formula	symmetry	method	remark	calculated energy band gap [eV]	lab value
B4TeO8	C2/c	r2SCAN	-	4.54	-
Rb2BiWO4(PO4)	Ibca	HSE06	-	5.28	-
Br₆HK₂Sc	P1̄	HSE06	-	4.49	-
Br₄ILiSn₂	C2/m	HSE06	-	2.98	-
C₁₆H₁₂N₂O	P1̄	HSE06	-	3.73	-
C12H14N2O3S	P-1	r2SCAN+rVV10	-	2.48	-
Br₈Cs₂Hg₂Ni	P1̄	HSE06	-	2.71	-
BaBe₂H₈K₂	R3̄m	r2SCAN	-	4.51	-
GaSe₄Y₆	Cmcm	HSE06	-	0.00	-
BaMg₄Si₂	Cmmm	r2SCAN	-	0.00	-
C24H18Cl2N4O2	P-1	HSE06	-	1.97	-
Cs₂Ni₂PtSe₄	Fmmm	HSE06	-	1.94	-
Br₅ClRb₂Ta	I4mm	HSE06	-	1.36	-
Ni3VSe4	P-43m	HSE06	-	1.38	-
Cl₆PbTh	R3̄	HSE06	-	5.06	-
CaNbF6	P-1	HSE06	-	2.24	-
MoBr6	R-3	r2SCAN+rVV10	-	0.39	-
Br₈Mn₃V	R3̄m	HSE06	-	3.78	-
Sc4PSe2S	P2/m	r2SCAN	-	0.00	-
Al₂O₃	P2₁/m	HSE06	-	5.65	Al2O3 (phase not stated): band gap = 9.2 eV
(C₆H₁₀N₂)Br₂	P1̄	HSE06	-	4.73	-
O₂TeY₂	P6₃/mmc	HSE06	-	1.50	-
monoclinic AsGe	-	HSE06	-	0.95	band gap = 0.8 eV (monoclinic layered, single crystal, 77 K, scanning tunnelling spectroscopy)
NdS₂	P2₁/c	HSE06	4f levels left out	1.08	-